First-principles data

| Compound | Symmetry | System | Functional | Volume [Å^3/atom] | observed |
|---|---|---|---|---|---|
| BaLa2ThO6 | P-3m1 | - | r2SCAN meta-GGA | 16.9 | - |
| SbSBr | Pnma | - | r2SCAN+D4 | 27.2 | volume = 26.01 Å³/atom (diffraction) |
| Al3HTe4 | C2 | spin-paired calculation | HSE06 hybrid DFT | 30.8 | - |
| Zr3Fe3Ga2Si | P-62m | - | DFT (PBE) | 15.6 | - |
| Na2ZrSe3 | C2/m | - | r2SCAN meta-GGA | 24.0 | volume = 23.81 Å³/atom (diffraction) |
| Pa4Ge9Si3 | P4/mmm | - | r2SCAN meta-GGA | 18.8 | - |
| Er5Ru2Zn2 | I4/mmm | - | r2SCAN meta-GGA | 21.3 | - |
| LuSc3FeCo3 | R-3m | - | r2SCAN meta-GGA | 16.4 | - |